formula, space group, case, method, remark, result, experimental value
BiP₅, P1̄, -, r2SCAN+rVV10, with spin-orbit coupling, ΔE vs. competing phases 63 meV atom⁻¹, -
V₄BaO₁₀, P1̄, neutral vanadium monovacancy, r2SCAN+U, -, net moment change per monovacancy (ΔM_vac) -5 μ_B, -
B2 RuV(110) surface, -, slab: large, DFT (r2SCAN), -, r²SCAN ΔE_ads(H) -1.092 eV, -
thiospinel Zr₂CuS₄, -, -, r2SCAN+rVV10, -, density 4.46 g/cm^3; ΔE vs. competing phases -5 meV atom⁻¹; E_coh 5.61 eV per atom; D(E_F) 0.38 per eV per atom, -
CuLiP, C2/m, -, DFT (r2SCAN), -, density 4.04 g/cm^3; ΔE vs. competing phases 102 meV atom⁻¹; E_coh 3.35 eV per atom; D(E_F) 0.17 per eV per atom, -
Ti₇ZrRa₈O₂₄, I4mm, -, DFT (r2SCAN), -, density 7.76 g/cm^3; ΔE vs. competing phases 8 meV atom⁻¹; E_coh 6.27 eV per atom, -
HfSnO4, Cmmm, -, r2SCAN+rVV10, -, net spin moment 0.0 μB per atom, -
BaZnBO₃F, P6̄, -, hybrid DFT (HSE06), -, computed bandgap energy 5.5 eV, optical gap 5.56 eV (UV cut-off)
Ti₂PbO₆, Pbcn, "neutral O monovacancy, O-rich", DFT (r2SCAN), -, formation enthalpy 1.5 eV, -
SbAsS₃(001) surface, Pnma, -, r2SCAN+D4, -, surface energy per unit area 0.2 J m⁻², -
Cu4Hg8Ga3IrS16, I-4, -, DFT (r2SCAN), -, maximum local moment m_max 0.38 μ_B; J_s 0.00 T; energy by which FM order is favored over the best competing order -7 meV per magnetic atom, -
Cu3Au-type Pt₃Sc(211) surface, -, -, DFT (r2SCAN), -, work function φ 4.5 eV, -
CuGeSiP₃, Cm, -, hybrid DFT (HSE06), -, heat of formation -0.2 eV per atom, -
GeTeS, P2₁/c, -, r2SCAN+rVV10, -, net spin moment 0.0 μB per atom, -
Ta₂Ba₂O₇, Cmcm, -, hybrid DFT (HSE06), -, volume 15 Å³ per atom, -
RhTa₅, C2/m, S interstitial, DFT (r2SCAN), -, binding energy of a single interstitial S atom -0.94 eV; relaxation volume of one S interstitial 19.0 Å³; change in total magnetic moment of the cell on adding one S atom 0.00 μ_B, -